Simulation summary

Calculations on HfCdF6 (Fm-3m) with HSE06 hybrid DFT yield a calculated direct gap E_g^dir of 8.34 eV, a ρ of 4.42 g/cm^3 and a signed distance to the hull of all other phases (positive above) of -45 meV/atom.
Calculations on SiO2 (I-43m) with r2SCAN meta-GGA yield an atomic volume of 18.8 Å^3/atom. Experimentally, SiO2 (P3121) has a volume of 12.58 Å³/atom (diffraction).
With r2SCAN meta-GGA, we obtain for InCuPdMn (F-43m) a shear modulus G of 33 GPa and a modulus of elasticity in tension of 91 GPa.
With r2SCAN meta-GGA, we obtain for Gd2Si2B (Cmcm) (remark: the magnetic order is undecided) a total magnetic moment per atom of 0.00 μB/atom.